First-principles data

Q: What does r²SCAN give for an ultrathin sheet of Si3H (-2% in-plane biaxial strain)?
A: The E_vac − E_CBM is 3.5 eV.

Task: estimate the PET-OMAD-S (machine-learned potential) result for MoNbN2 [P63/mmc].
Answer: single-crystal elastic constant C44 232.4 GPa

Task: estimate the PET-OMat-S (machine-learned potential) result for Zr4Nb2C3N3 [P-3m1] (P-3m1 order with 17% unlike pairs).
Answer: total energy minus that of the P-3m1 configuration in which 33% of pairs are unlike 10.67 meV atom⁻¹

Task: estimate the MACE-MPA-0 (machine-learned potential) result for Pb2GeS3 [P3m1].
Answer: lowest zone-center optical phonon frequency (negative if imaginary) -104.7 1/cm

Task: estimate the r²SCAN result for FeNi2Ge [P4/mmm] (+1% biaxial strain in the (001) plane) (remark: not the ground state).
Answer: DOS within ~0.2 eV of EF 0.629 states/eV per atom, mean Fermi speed 3.956 10⁵ m/s, spin polarization around the Fermi energy -22.92 % and largest single-site spin moment (m_max) 2.814 μ_B

Q: What does PET-MAD-S 1.6 (machine-learned potential) give for Ta2CSi [R-3m]?
A: The GH is 81.72 GPa, the E_VRH is 216.6 GPa, the single-crystal elastic constant C11 is 291.7 GPa, the single-crystal elastic constant C12 is 133.2 GPa, the single-crystal elastic constant C13 is 169.2 GPa and the single-crystal elastic constant C33 is 355.4 GPa.

Q: What does PBEsol give for Ag3Cu4Al5 [Cmm2]?
A: The volume per atom is 15 Å³/atom.

Q: What does GFN1-xTB (tight binding) give for SnSi3 [R3m] (+4.5% biaxial strain in the (0001) plane)?
A: The volume per atom is 26 Å³/atom.

Task: estimate the SCAN result for FePd [Pm-3m] (remark: not the ground state; doubtful: it includes the strain energy of another functional's geometry).
Answer: formation enthalpy -0.1 eV per atom

Task: estimate the PBEsol result for anti-CdI2-type Ti2O [P-3m1].
Answer: ρλ along the c-axis 10.56 10⁻¹⁶ Ω m²

Q: What does MACE-MPA-0 (machine-learned potential) give for GeSi2 [I-4m2] (+1% biaxial strain in the (001) plane, other dimensions held)?
A: The energy relative to the unstrained structure is 2.315 meV atom⁻¹ and the ⟨σ∥⟩ (tension positive) is 1.700 GPa.

Q: What does PBE give for an ultrathin sheet of WTaS4?
A: The cell parameter a is 3.272 Å, the lattice parameter b is 5.685 Å, the mean NN distance is 2.436 Å and the z_max − z_min of the atomic positions is 3.134 Å.

Task: estimate the r²SCAN result for TaNb [Cmmm].
Answer: DOS within ~0.2 eV of EF 1.304 states/eV per atom and mean Fermi speed 5.697 10⁵ m/s

Q: What does PBE0 give for SrAl2TiO6 [R32] (at 6 GPa)?
A: The theoretical Eg is 3.9 eV.

Q: What does PBE0@PBE give for an ultrathin sheet of Ge2BiSb3Te8 (+2.25% in-plane biaxial strain)?
A: The theoretical direct gap Eg,dir is 1.313 eV.

Q: What does PET-OMat-S (machine-learned potential) give for MoTaB4 [P-6m2]?
A: The single-crystal elastic constant C44 is 220.5 GPa.

Q: What does PET-OMat-S (machine-learned potential) give for Sn2PtPd [Pmn21]?
A: The volume per atom is 20 Å³/atom.

Q: What does HSE06@PBE give for Sn3CdO4 [P4mm]?
A: The theoretical direct gap Eg,dir is 1.823 eV.

Task: estimate the PBE result for beta-PbO2 [P42/mnm] (-0.8% uniaxial strain along [110]).
Answer: theoretical Eg 0.0 eV
Experiment gives unstrained PbO2 (β, P42/mnm) an optical gap of 1.7 eV.

Q: What does HSE06@PBE give for Al3GaO6 [R3]?
A: The theoretical direct gap Eg,dir is 6.706 eV.
Measurements on Al3GaO6 (alloy, R-3c) find a band gap of 7.88 eV (film, XPS energy-loss onset).

Q: What does MACE-MPA-0 (machine-learned potential) give for AlCuAg2 [P3m1] (remark: without LO-TO splitting)?
A: The top zone-centre optical mode is 270 1/cm.

Q: What does PET-OMat-S (machine-learned potential) give for Ge3Si3P8 [P-6]?
A: The compression modulus is 59 GPa.

Task: estimate the WC result for PbAl3Pd4 [R3].
Answer: DOS within ~0.2 eV of EF 0.208 states/eV per atom

Task: estimate the GFN1-xTB (tight binding) result for cubic AlP ([110], [001] shear strain component = +2.25%).
Answer: energy relative to the unstrained structure 1.657 meV atom⁻¹ and shearing stress (τ) 1.105 GPa